Calculated properties

Crystal & Symmetry & System & Method & Calculated E$_{g}$ [eV] & experimental value \\
\hline
CrMnCl$_{6}$ & R3 & - & rev-vdW-DF2 & 0.0 & - \\
rutile GeO2 & P42/mnm & +1.6% biaxial strain in the (001) plane & r2SCAN & 2.4 & unstrained GeO2 (rutile, P42/mnm): band gap 4.68 eV \\
In$_{2}$GaP$_{3}$ & Imm2 & +0.8% uniaxial strain along [010] & HSE06@PBE & 1.6 & - \\
In$_{2}$SeS & R3m & - & HSE06 & 1.2 & - \\
YInN2 & R-3m & on the lattice of ScInN2 & PBE & 2.1 & - \\
MgCdZn$_{2}$O$_{4}$ & P3m1 & - & HSE06 & 1.8 & - \\
Ca2TiSiO6 & P4/mmm & +1% uniaxial strain along [110] & GW (G₀W₀@PBE) & 3.7 & - \\
PbSnO$_{2}$ & P4mm & +1% uniaxial strain along [110] & HSE06@PBE & 1.3 & - \\
niobia & Pbam & -0.75% biaxial strain in the (001) plane & r2SCAN & 3.1 & unstrained Nb2O5 (U3O8 type): band gap 3.3 eV \\
MoSeTe & R3m & +1% biaxial strain in the (0001) plane & GW (G₀W₀@PBE) & 0.8 & - \\
Y2InAlN4 & P2/m & - & PBE & 1.5 & - \\
orthorhombic tridymite (silicon(IV) oxide) & C222$_{1}$ & +1.5% uniaxial strain along [100] & PBE0 & 8.0 & unstrained SiO2 (amorphous, fused silica): band gap 8.9 eV \\
tungsten(IV) sulfide & P6$_{3}$/mmc & +1.5% uniaxial strain along [1-100] & HSE06 & 1.4 & unstrained WS2 (2H, P63/mmc): band gap 1.35 eV (single crystal, 300 K, indirect, optical absorption) \\
CuInW2O8 & C2/c & -1% biaxial strain in the (001) plane & PBEsol & 0.7 & - \\
GeSi$_{2}$N$_{4}$ & Pm & +1.5% biaxial strain in the (001) plane & PBEsol & 3.4 & - \\
Mo$_{2}$Se$_{3}$Te & P3m1 & - & GW (G₀W₀@PBE) & 0.9 & Mo2Se3Te (alloy, P63/mmc): optical gap 1.42 eV (1 layer, photoluminescence peak) \\